When Na2ScInCl6 in R3 (+1.5% [1-100] uniaxial strain) is calculated with DFT-HSE06, the calculated band gap is 3.68 eV.

We ran DFT-HSE06 on ilmenite-type calcium metastannate ((0001)-plane biaxial strain: -4.5%) and found that its calculated band gap is 5.31 eV. Experiment gives unstrained CaSnO3 (R-3) a band gap of 4.4 eV (powder, optical absorption).

We ran DFT-r2SCAN on C3H6N6O5 in P21/c (at 1.5 GPa) and found that its calculated band gap is 2.17 eV.

We ran mBEEF on antiperovskite Ba3SnO in Pm-3m ((110) biaxial strain, ε∥ = +3.6%, ε⊥ = 0) and found that its calculated band gap is 0.00 eV.

When Bi2Sb2O3 in R-3m is calculated with HSE06+D3(BJ), the calculated band gap is 0.00 eV.

When Nb2InO6 in C2/m is calculated with DFT-HSE06, the calculated band gap is 0.00 eV.

When Sc4PtAu2Ga in R-3m is calculated with HSE12s, the calculated band gap is 0.00 eV.

We ran DFT-HSE06 on Ag2HgSnS2Se2 in Cm and found that its calculated band gap is 0.65 eV.